DFT results

Task: estimate the r²SCAN+rVV10 result for Sc₂SbTe (space group P6₃/mmc).
Answer: rigidity modulus 43 GPa and tensile modulus 107 GPa

Task: estimate the r²SCAN+rVV10 result for scheelite-type TcAgO₄.
Answer: rigidity modulus 17 GPa and tensile modulus 47 GPa

Task: estimate the r2SCAN result for pseudobrookite-type Ti₃O₅.
Answer: rigidity modulus 68 GPa and tensile modulus 183 GPa

Task: estimate the r2SCAN result for Mg2Pd5Sb (space group Pbam).
Answer: rigidity modulus 36 GPa and tensile modulus 100 GPa

Task: estimate the r2SCAN result for LaTiN2 (space group R-3m).
Answer: rigidity modulus 114 GPa and tensile modulus 284 GPa

Task: estimate the r2SCAN result for KScGe2O6 (space group C2/c).
Answer: rigidity modulus 55 GPa and tensile modulus 140 GPa

Task: estimate the PBEsol result for In4Te3 (space group Pnnm).
Answer: rigidity modulus 17 GPa and tensile modulus 44 GPa

Q: What does r2SCAN give for TiLiKF₆ (space group P2₁/c)?
A: The rigidity modulus is 11 GPa and the tensile modulus is 26 GPa.

Task: estimate the r²SCAN+rVV10 result for SnPb₄TeS₄ (space group R3m).
Answer: rigidity modulus 31 GPa and tensile modulus 78 GPa

Task: estimate the r²SCAN+rVV10 result for Au₃Ca₅ (space group I4/mcm).
Answer: rigidity modulus 17 GPa and tensile modulus 44 GPa

Task: estimate the r2SCAN result for Na3Zn2SbO6 (space group C2/m).
Answer: rigidity modulus 63 GPa and tensile modulus 159 GPa

Task: estimate the r²SCAN+rVV10 result for ordered SnTe₀.₅S₀.₅ (space group P2₁/m).
Answer: rigidity modulus 17 GPa and tensile modulus 43 GPa

When Fe3O4 (Fd-3m) is measured, the shear modulus is 55.5 GPa (ultrasonic interferometry in a multi-anvil press). When Fe3O4 (cubic, Fd-3m) is measured, the Young's modulus is 230 GPa (polycrystal, 293 K).
Q: What does r²SCAN+U give for CaTi2O4-type Fe₃O₄?
A: The rigidity modulus is 80 GPa and the tensile modulus is 211 GPa.

Q: What does r²SCAN+rVV10 give for SrCaLaBiO6 (space group P21)?
A: The rigidity modulus is 58 GPa and the tensile modulus is 150 GPa.

Task: estimate the r²SCAN+rVV10 result for CaCd2ZnSe4 (space group I-42m).
Answer: rigidity modulus 11 GPa and tensile modulus 31 GPa

Task: estimate the r2SCAN result for ScCu₂YTe₄ (space group P2/m).
Answer: rigidity modulus 25 GPa and tensile modulus 64 GPa